Calculated properties

Ti3InS6 (P-3m1); r2SCAN+SOC; average DOS within approximately ±0.4 eV of the Fermi level 0.371 states/eV per atom
YInO3 (P63cm), Au substituting for In, 1 in 6; HSE; computed largest Eg near the Fermi energy 2.328 eV; computed E_LUMO − E_HOMO 2.328 eV; vs expt.: undoped YInO3 (P63cm): band gap = 3.8 eV (powder, diffuse reflectance edge)
Y6AsSe5 (C2/m), point defect N(Se) (site 2 of 3), sublattice concentration 1/15; GGA-PBEsol; average DOS within approximately ±0.4 eV of the Fermi level 0.411 states/eV per atom
CaMgF4 (C2/c), neutral Cu interstitial, 24-atom cell; r²SCAN; maximum host-atom displacement Δr_max 0.215 Å